According to rev-vdW-DF2, BN in #42 has a theoretical Eg of 3.38 eV. In experiments on BN (h-BN, P63/mmc), the band gap is 6.1 eV. At the r2SCAN level, B2 MgLa in #221 (-1% axial strain in the [001] direction) shows a theoretical Eg of 0.00 eV. As measured, unstrained MgLa (Pm-3m) has a band gap of 0 eV (a metal, no gap). At the HSE06@PBE level, B1 MgS (-3% axial strain in the [110] direction) shows a theoretical Eg of 3.75 eV. At the HSE06@PBE level, B₃PAsSb in #44 shows a theoretical Eg of 1.18 eV. At the PBEsol level, vacancy-ordered double perovskite Cs₂PbCl₆ shows a theoretical Eg of 1.36 eV. According to HSE06, ordered Si₀.₅Ge₀.₅ in #164 ((0001) biaxial strain, ε = +3%) has a theoretical Eg of 0.24 eV. In experiments on Si0.5Ge0.5 (alloy, amorphous), the optical gap is 1.45 eV (film, hydrogenated a-Si,Ge:H, about 50 at.% Ge, glow discharge, Tauc plot). At the r2SCAN level, SrIr2 in Fd-3m shows a theoretical Eg of 0.00 eV. When it is measured, the band gap is 0 eV (a metal, no gap). At the r2SCAN level, HfRhCoAl in #99 (keeping the TiRhCoAl lattice) shows a theoretical Eg of 0.00 eV. According to PBE0, Ga₂AlAs₃ in #119 has a theoretical Eg of 2.27 eV. At the PBE level, antiperovskite ZnCNi₃ shows a theoretical Eg of 0.00 eV. At the HSE06@PBE level, zinc-blende CdSe shows a theoretical Eg of 1.37 eV. When it is measured, the band gap is 1.7 eV (zincblende, 300 K). According to PBEsol, B2 BePd in Pm-3m has a theoretical Eg of 0.00 eV. At the PBEsol level, Li₈Se₃O in #221 shows a theoretical Eg of 2.33 eV. According to PW91, Cs2AgSbCl6 double perovskite in Fm-3m (at 6 GPa) has a theoretical Eg of 1.00 eV. According to PBE, cubic SrF₂ (under 5 GPa) has a theoretical Eg of 7.12 eV. According to GW (G0W0@PBE), SrMg₂Sb₂ in #164 has a theoretical Eg of 1.54 eV. According to PBEsol, ordered Mg₀.₅Zn₀.₅O in #166 (-0.8% axial strain in the [11̄00] direction) has a theoretical Eg of 2.59 eV. In experiments on Mg0.5Zn0.5O (alloy), the band gap is 4.5 eV (film). According to r2SCAN, O3-NaCoO₂ ((0001) biaxial strain, ε∥ = +1%, ε⊥ = 0) has a theoretical Eg of 1.67 eV. At the HSE06@PBE level, rocksaline MgMoN₂ (under 12 GPa) shows a theoretical Eg of 1.46 eV. According to GW (G0W0@PBE), Na2Te in Fm-3m (-1% uniaxial strain along [001]) has a theoretical Eg of 3.49 eV. According to HSE06@PBE, zinc-blende GaAs in #216 has a theoretical Eg of 1.25 eV. When GaAs (F-43m) is measured, the band gap is 1.43 eV (bulk). At the optB88-vdW level, B2 W₀.₅Mo₀.₅ shows a theoretical Eg of 0.00 eV. At the HSE06@PBE level, LaOF in #166 (keeping the YOF lattice) shows a theoretical Eg of 6.41 eV. According to HSE06@PBE, CsNaS in #129 (under 1 GPa) has a theoretical Eg of 3.68 eV.